Computed values

Nb2WCrC2 [P4mm], neutral antisite niobium on the tungsten sublattice (Nb_W), 24-atom host supercell, chemical potentials taken from the elemental phases | MS1 (remark: doubtful: it includes the strain energy of another functional's geometry) | formation energy -0.36 eV
MgIrAgIn [F-43m] | DFT (r2SCAN) | formation energy -0.23 eV per atom
Cu6ZnAl [P-6m2] | DFT (r2SCAN) | lattice constant a 5.139 Å | lattice constant c 4.203 Å
spinel ZnCr2Se4 | DFT (PBEsol) | magnetic moment 0.86 μB per atom; vs experiment: saturation moment per atom 0.8571 μB (spinel, 2 K, magnetisation)